Simulation summary

Experiment gives CsYCdSe3 (Cmcm) an optical gap of 2.54 eV (for light along the 11.1 Å axis, at an unstated temperature, by optical absorption, on a single crystal). HSE06 gives CsYCdSe3 (space group Cmcm) a computed minimum vertical gap between the valence and conduction bands of 3.10 eV.